Lattice constant a, by material and method

RbO3Br (R3m): experiment: 6.2 Å (G0_7 type); 6.218 Å (298 K, X-ray powder diffraction) | calculated: DFT-PBEsol 6.143 Å; DFT (r2SCAN) 6.198 Å; DFT-PBE 6.291 Å
rock-salt CeO: experiment: 5.089 Å (rock salt, phase prepared at high pressure) | calculated: DFT (r2SCAN) 4.968 Å; DFT-PBEsol 4.914 Å
YAl2Si2 (P-3m1): experiment: 4.195 Å (diffraction) | calculated: DFT-PBE 4.208 Å; DFT (r2SCAN) 4.179 Å; DFT-PBEsol 4.176 Å
K2Pb2O3 (I213): experiment: 8.419 Å (diffraction); 8.42 Å (cubic, X-ray diffraction) | calculated: DFT (r2SCAN) 8.448 Å